Calculated properties

Within HISS, the (100) surface of FeCo2Pt in I-4m2, tetragonal (5.4 Å thick layer) is found to have a calculated band gap of 0.0 eV.
Within DFT-HSE06, the (11-20) surface of MgVN2 in R-3m, rhombohedral (7.2 Å thick layer) is found to have a calculated band gap of 0.0 eV.
Al2GeO5 in Pnnm, orthorhombic was studied in OFR2, where its calculated band gap equals 3.8 eV.
The (11-20) surface of RuNi2Cu in P-6m2, hexagonal (3.8 Å thick layer) was studied in PBEsol+SOC, where its calculated band gap equals 0.0 eV.
rock-salt BaO in Fm-3m was studied in DSH, where its calculated band gap equals 4.4 eV. When it is measured, the band gap is 3.9 eV.
The (100) surface of Ag2ZnIn in I4/mmm, tetragonal (4.1 Å thick layer) was studied in DFT-HSE06, where its calculated band gap equals 0.0 eV.
The (100) surface of matlockite-type BaFCl in P4/nmm (8.7 Å film) was studied in DFT-PBEsol, where its calculated band gap equals 5.2 eV.
A nanosheet of VPt3S2Se6 in Pm, monoclinic (2-layer) was studied in HSE12s (remark: doubtful), where its calculated band gap equals 0.5 eV.
A nanosheet of SnZnS2 in P63mc, hexagonal (2-layer) was studied in DFT (LDA), where its calculated band gap equals 0.0 eV.
PtPdV6SiGe3 in Pm was studied in DFT-HSE06, where its calculated band gap equals 0.0 eV.
Within DFT-r2SCAN, the (11-20) surface of Y2RhZn6 in P-3m1 (11.1 Å film) is found to have a calculated band gap of 0.0 eV.
A (100) film of SrMgAg (about 8 Å thick (on the ordered crystal's own axes)) was studied in DFT (LDA), where its calculated band gap equals 0.0 eV.
VPt2S4Te2 in C2/m, monoclinic was studied in HISS, where its calculated band gap equals 0.0 eV.
Within r²SCAN+SOC, the (11-20) surface of AuIn2Sn2Sb in R-3m, rhombohedral (10.8 Å thick layer) is found to have a calculated band gap of 0.0 eV.
The (010) surface of SrZnO2 in Pnma, orthorhombic (6.6 Å thick layer) was studied in HSE12, where its calculated band gap equals 3.6 eV. As measured, SrZnO2 (Pnma) has a band gap of 3.95 eV (nanostructure, optical absorption edge).
The (11-20) surface of Ni2AgAl3 in P3m1 (8.3 Å film) was studied in GAM, where its calculated band gap equals 0.0 eV.